## lanarkite-type Pb₂MoO₅
HSE06 hybrid DFT results
heat of formation: -1.61 eV atom⁻¹
measured: formation enthalpy -1274 kJ/mol, or -1.651 eV/atom (298.15 K, solution calorimetry)

## UTiNb₂O₁₀ [Fddd], temperature: 300, mass of: U, mass: 93.0
Boltzmann equation in the hybrid HSE06, with U's mass set to 93 results
HSE06 Boltzmann-transport mean phonon thermal conductivity at 300 K with mass substitution on one element: 3.70 W m-1 K-1
phonon thermal conductivity κph in the best heat-conducting direction at 300 K from HSE06 Boltzmann transport, with the mass of one atomic species altered: 4.14 W m-1 K-1
lattice thermal conductivity along the least conductive direction at 300 K (BTE, HSE06, atomic mass of one element changed): 3.06 W m-1 K-1
ratio of maximum to minimum directional lattice thermal conductivity at 300 K from the Boltzmann transport equation with HSE06 and a modified atomic mass for one element: 1.35
directionally averaged lattice thermal conductivity of the isotopically pure crystal at 300 K from the Boltzmann transport equation using HSE06, with an altered atomic mass for one element: 3.70 W m-1 K-1
average phonon linewidth-to-frequency ratio at 300 K from the HSE06 Boltzmann transport equation with the mass of one element altered: 3.06 %